First-principles data

Formula, Symmetry, Case, Method, Remark, Result, experimental value
Ga4Al2P3As3, P-4m2, -, r2SCAN, -, E_f -0.55 eV/atom, -
ordered Sn0.5Si0.5O2, "I-4, no. 82", -, r2SCAN, -, calculated VBM–CBM gap 3.95 eV, -
zirconium molybdate, "C2/m, no. 12", -, r2SCAN+D3(BJ), -, V/N 14.7 A^3/atom, ZrMo2O8 (C2/c): volume 13.00 Å³/atom (diffraction)
Ni2GaAl, Fm-3m, -, r2SCAN, -, λep 0.356; mean free path of electrons at 300 K 13.88 nm, -
ordered CuBr1.5Cl0.5, "Pm, no. 6", -, PBEsol+D3(BJ), -, D(E) averaged from about 0.2 eV below to about 0.2 eV above EF 0.741 states/eV per atom; spin polarisation in the vicinity of the Fermi level -3.50 %; largest on-site spin moment 0.184 μB, -
BaLa2Pt, "R3m, no. 160", -, HSE06, -, calculated VBM–CBM gap 0.00 eV, -
TiPd2, "I4/mmm, no. 139", -3% uniaxial deformation along [001], PET-MAD-S 1.6 (machine-learned potential), without LO-TO splitting, top zone-centre optical mode 222 cm-1, -
Rb2HfCl4Br2, I4/m, -, r2SCAN, -, lowest optical phonon frequency at Γ (imaginary shown as negative) 31.12 cm-1, -
Ti2W2C3, "C2/m, no. 12", -, PBEsol, -, bulk modulus B0 267 GPa, -
MgLu2Ag, "Fm-3m, no. 225", -, PET-OMat-S (machine-learned potential), -, lowest optical phonon frequency at Γ (imaginary shown as negative) 68.24 cm-1, -
Pb3SnS2Te2, "P3m1, no. 156", 6 GPa, r2SCAN+SOC, -, V/N 27.1 A^3/atom, -
MoPdGe, P-62m, -, PBEsol, -, bulk modulus B0 217 GPa, -
NaCaLaBr6, P3, -2.25% biaxial strain in the (11-20) plane, HSE06, -, calculated VBM–CBM gap 4.90 eV, -
AlInWO6, P312, -, BEEF-vdW, -, V/N 10.9 A^3/atom, -
Mg4ZnGa, P4/mmm, -, PBEsol, -, V/N 19.5 A^3/atom, -
K4Na2Li2TeSe3, "Fmm2, no. 42", -, PET-OMat-S (machine-learned potential), -, bulk modulus B0 20 GPa, -